DFT results

Ba3V2O8 [R-3m], Te substituting for V, 12.5% Te; r2SCAN; cell length a: 5.856 angstrom; lattice constant c: 21.24 angstrom; ⟨dNN⟩ (dopant site, 4-fold coordination): 1.900 angstrom; ΔV_atom/V_atom: 1.783 %
CuGa3As2Te2 [P-4m2], bismuth substituting for arsenic, 1 out of 8; r2SCAN; cell length a: 4.156 angstrom; lattice constant c: 11.82 angstrom; ⟨dNN⟩ (dopant site, 4-fold coordination): 2.669 angstrom; ΔV_atom/V_atom: 2.185 %
GeBi2Te4 [R-3m]; r2SCAN+rVV10; cell length a: 4.334 angstrom; lattice constant c: 42.08 angstrom; vs experimental value: a = 4.324, c = 41.38 Å (hexagonal)
MnPd11 [Immm], silver substituting for palladium (site 2 of 5), 1 out of 33; r2SCAN (remark: not the ground state); cell length a: 3.909 angstrom; b lattice parameter: 7.834 angstrom; lattice constant c: 11.75 angstrom; ⟨dNN⟩ (dopant site, 12-fold coordination): 2.778 angstrom; ΔV_atom/V_atom: 0.372 %
InGaZnO4 [R3m], Bi substituting for In, 1 in 4; HSE06; cell length a: 3.359 angstrom; lattice constant c: 25.74 angstrom; ⟨dNN⟩ (dopant site, 6-fold coordination): 2.334 angstrom; ΔV_atom/V_atom: 2.734 %
Co3Pd2CuSe8 [R3m]; r2SCAN; cell length a: 7.080 angstrom; lattice constant c: 17.97 angstrom
wurtzite ZnSe [P6_3mc], iron substituting for zinc, dopant: Fe, 5.56%; r2SCAN; cell length a: 4.001 angstrom; lattice constant c: 6.572 angstrom; ⟨dNN⟩ (dopant site, 4-fold coordination): 2.453 angstrom; ΔV_atom/V_atom: 0.088 %
rocksalt GaTe, cadmium substituting for gallium, 1 out of 16; r2SCAN; cell length a: 5.879 angstrom; ⟨dNN⟩ (dopant site, 6-fold coordination): 2.980 angstrom; ΔV_atom/V_atom: 0.702 %
Y3IrAu2In3 [P-62m]; r2SCAN; cell length a: 7.671 angstrom; lattice constant c: 3.946 angstrom; theoretical density: 9.887 g cm⁻³; mean nearest-neighbour (NN) spacing: 2.892 angstrom; shortest interatomic distance: 2.776 angstrom
GaB5P6 [P3m1], oxygen substituting for phosphorus (site 2 of 6), dopant: O, 5.56%; r2SCAN; cell length a: 3.214 angstrom; lattice constant c: 16.84 angstrom; ⟨dNN⟩ (dopant site, 3-fold coordination): 1.646 angstrom; ΔV_atom/V_atom: -2.724 %
ZrAu2Al2 [P4/nmm]; r2SCAN; cell length a: 4.094 angstrom; lattice constant c: 10.82 angstrom; theoretical density: 9.873 g cm⁻³; mean nearest-neighbour (NN) spacing: 2.597 angstrom; shortest interatomic distance: 2.392 angstrom
InAl2P2As [Imm2]; HSE06; cell length a: 4.005 angstrom; b lattice parameter: 4.021 angstrom; lattice constant c: 17.06 angstrom; theoretical density: 3.694 g cm⁻³; mean nearest-neighbour (NN) spacing: 2.427 angstrom; average distance from Al to its 4 nearest neighbors: 2.410 angstrom
In3Ga2P4As [I-4m2], zinc substituting for indium (next to 2 As and 2 P), 1 out of 9; r2SCAN; cell length a: 4.018 angstrom; lattice constant c: 29.13 angstrom; ⟨dNN⟩ (dopant site, 4-fold coordination): 2.411 angstrom; ΔV_atom/V_atom: -1.801 %
Na2NiO2 [Cmc2_1], cobalt substituting for nickel, 1 out of 6; r2SCAN; cell length a: 2.829 angstrom; b lattice parameter: 10.09 angstrom; lattice constant c: 8.261 angstrom; ⟨dNN⟩ (dopant site, 4-fold coordination): 1.955 angstrom; ΔV_atom/V_atom: 1.343 %
PdCuSn [I4/mmm]; r2SCAN; cell length a: 3.855 angstrom; lattice constant c: 13.42 angstrom
D03 WTa3; r2SCAN; cell length a: 6.534 angstrom; theoretical density: 17.30 g cm⁻³; mean nearest-neighbour (NN) spacing: 2.829 angstrom; average distance from Ta to its 8 nearest neighbors: 2.829 angstrom
1T-NbSe2, rhenium substituting for niobium, 1 out of 9; r2SCAN+rVV10; cell length a: 3.461 angstrom; lattice constant c: 6.340 angstrom; ⟨dNN⟩ (dopant site, 6-fold coordination): 2.594 angstrom; ΔV_atom/V_atom: -0.501 %
MnIrCoPb [Imm2]; PBEsol; cell length a: 4.385 angstrom; b lattice parameter: 4.390 angstrom; lattice constant c: 6.221 angstrom; theoretical density: 14.23 g cm⁻³; mean nearest-neighbour (NN) spacing: 2.688 angstrom; average distance from Pb to its 8 nearest neighbors: 2.689 angstrom
ZnCdTe2 [R3m], Ag substituting for Zn, 1 in 7; r2SCAN; cell length a: 4.475 angstrom; lattice constant c: 22.10 angstrom; ⟨dNN⟩ (dopant site, 4-fold coordination): 2.786 angstrom; ΔV_atom/V_atom: 0.357 %
Fr3Ag3Sb2 [R-3m], Hg substituting for Ag, 1 in 12; r2SCAN; cell length a: 6.836 angstrom; lattice constant c: 23.48 angstrom; ⟨dNN⟩ (dopant site, 2-fold coordination): 2.748 angstrom; ΔV_atom/V_atom: 0.311 %
CeOs2Si2 [I4/mmm]; r2SCAN; cell length a: 4.196 angstrom; lattice constant c: 9.690 angstrom; theoretical density: 11.22 g cm⁻³; mean nearest-neighbour (NN) spacing: 2.557 angstrom; shortest interatomic distance: 2.395 angstrom; vs experimental value: a = 4.162, c = 9.848 Å (structure refinement)
Ti6Pb2O [P-3m1], germanium substituting for lead, 1 out of 6; PBEsol; cell length a: 5.889 angstrom; lattice constant c: 4.734 angstrom; ⟨dNN⟩ (dopant site, 12-fold coordination): 2.857 angstrom; ΔV_atom/V_atom: -2.089 %
wurtzite-stannite Ag2HgSnSe4, aluminum substituting for tin, 1 out of 4; r2SCAN; cell length a: 8.346 angstrom; b lattice parameter: 7.488 angstrom; lattice constant c: 7.070 angstrom; ⟨dNN⟩ (dopant site, 4-fold coordination): 2.404 angstrom; ΔV_atom/V_atom: -2.020 %
Co2AlSi2 [P-3m1], germanium substituting for aluminum, 1 out of 9; r2SCAN; cell length a: 3.893 angstrom; lattice constant c: 4.588 angstrom; ⟨dNN⟩ (dopant site, 6-fold coordination): 2.332 angstrom; ΔV_atom/V_atom: 0.076 %
InTe [Fm-3m], tin substituting for indium, 1 out of 16; r2SCAN; cell length a: 6.238 angstrom; ⟨dNN⟩ (dopant site, 6-fold coordination): 3.138 angstrom; ΔV_atom/V_atom: 0.494 %
LaCo2BP [I4mm], potassium substituting for lanthanum, 1 out of 5; r2SCAN; cell length a: 3.630 angstrom; lattice constant c: 11.07 angstrom; ⟨dNN⟩ (dopant site, 22-fold coordination): 3.337 angstrom; ΔV_atom/V_atom: 0.722 %
CeSeH [P6_3/mmc]; PBEsol; cell length a: 3.956 angstrom; lattice constant c: 7.748 angstrom; vs experimental value: a = 4.064 Å
CaHSBr [P6_3mc]; HSE06; cell length a: 4.354 angstrom; lattice constant c: 13.12 angstrom; theoretical density: 2.360 g cm⁻³; mean nearest-neighbour (NN) spacing: 2.118 angstrom; shortest interatomic distance: 1.340 angstrom
Cd3AsCl2Br [Pm]; r2SCAN; cell length a: 7.037 angstrom; b lattice parameter: 4.490 angstrom; lattice constant c: 7.412 angstrom
Lu2Si2O7 [P4_32_12]; r2SCAN; cell length a: 6.556 angstrom; lattice constant c: 11.95 angstrom; theoretical density: 6.699 g cm⁻³; mean nearest-neighbour (NN) spacing: 1.726 angstrom; average distance from Lu to its 7 nearest neighbors: 2.286 angstrom; vs experimental value: a = 6.562, c = 11.954 Å (293 K, diffraction); Lu2Si2O7 (thortveitite type, monoclinic, C2/m): density = 6.23 g/cm³
Cd2Hg2Zn3Te7 [Cm], As substituting for Te (site 2 of 7), 1 in 21; r2SCAN; cell length a: 7.738 angstrom; b lattice parameter: 4.472 angstrom; lattice constant c: 25.96 angstrom; ⟨dNN⟩ (dopant site, 4-fold coordination): 2.565 angstrom; ΔV_atom/V_atom: -1.376 %
In2NP [P3m1]; r2SCAN; cell length a: 3.851 angstrom; lattice constant c: 19.00 angstrom